Calculated properties

Q: What does LDA give for IrO2 (P42/mnm)?
A: The V/N is 10.3 Å^3/atom.
Measurements on it find a volume of 10.68 Å³/atom (diffraction).

Q: What does PBE give for zinc-blende InSb (F-43m)?
A: The V/N is 36.5 Å^3/atom.
Experimentally, it has a volume of 33.85 Å³/atom (diffraction).